[PET-OMat-S (machine-learned potential)] CsTlH2 in R-3m (remark: doubtful: it relaxed to a cell whose proportions differ from the given one's by over 8%): average volume per atom = 25.2 A^3/atom
[GGA-PBEsol] Pt2NiAg2Cu7 in Pmmm, -3.6% biaxial strain in the (001) plane: average volume per atom = 12.5 A^3/atom
[TPSS] In7Sb in P-6m2: average volume per atom = 26.6 A^3/atom
[MACE-MPA-0 (machine-learned potential)] TiTaGe2Si2 in F222, +0.8% biaxial strain in the (001) plane: average volume per atom = 15.4 A^3/atom
[GGA-PBE] CsMnI3 in P63/mmc: average volume per atom = 42.3 A^3/atom [experimental value: volume 40.42 Å³/atom (diffraction)]
[PET-OMAD-S+D3(BJ) (machine-learned potential)] α-Si3N4 in P31c, -0.8% uniaxial strain along [0001]: average volume per atom = 10.4 A^3/atom [experimental value: unstrained Si3N4 (P31c): volume 10.49 Å³/atom (diffraction)]
[GGA-PBE] TaNb in P4/nmm, P4/nmm order with 50% unlike pairs: average volume per atom = 18.2 A^3/atom
[PET-MAD-S 1.6 (machine-learned potential)] Ti2Si2MoC5 in R3m, -0.5% biaxial strain in the (10-10) plane: average volume per atom = 11.9 A^3/atom
[PET-OMat-S (machine-learned potential)] cubic Laves phase GdRh2: average volume per atom = 18.1 A^3/atom
[r2SCAN+D3(BJ)] Al3P2Sb in P3m1: average volume per atom = 22.9 A^3/atom
[GGA-PBE] IrCo12Ga2Sn in P4/mmm: average volume per atom = 11.9 A^3/atom
[DFT-LDA] Ti2P2As3I3 in Cm: average volume per atom = 23.9 A^3/atom
[GGA-PBEsol] SrTiO3 in P4mm: average volume per atom = 11.8 A^3/atom [experimental value: SrTiO3 (Pm-3m): volume 11.91 Å³/atom (diffraction)]
[GGA-PBE] NaFeAsO4 in Pnma (remark: not the ground state): average volume per atom = 12.7 A^3/atom
[revPBE] SiGe in P-6m2, at 2 GPa: average volume per atom = 21.6 A^3/atom
[GGA-PBE] CuPt-ordered InGaSb2: average volume per atom = 33.3 A^3/atom
[PET-OMAD-S (machine-learned potential)] lithium gallium ditelluride in R-3m: average volume per atom = 23.8 A^3/atom
[DFT-LDA] Ir7Ge2Si2 in P3m1: average volume per atom = 14.7 A^3/atom
[GGA-PBEsol] Mn2FePtNi12 in Pmmm, -2% biaxial strain in the (010) plane: average volume per atom = 10.8 A^3/atom
[EAM (force field)] NiAg3 in Pm-3m: average volume per atom = 15.9 A^3/atom
[PET-OMAD-S (machine-learned potential)] tungsten triselenide in P6/mmm: average volume per atom = 31.5 A^3/atom
[r2SCAN+rVV10] Ba2BiTaO6 in P4/mmm: average volume per atom = 15.7 A^3/atom
[GGA-PBEsol] Pt4SiGe3 in Pm (remark: doubtful: it relaxed to a cell whose proportions differ from the given one's by over 8%): average volume per atom = 17.7 A^3/atom
[WC] HfZrO4 in P-4m2, +1.5% biaxial strain in the (001) plane: average volume per atom = 11.3 A^3/atom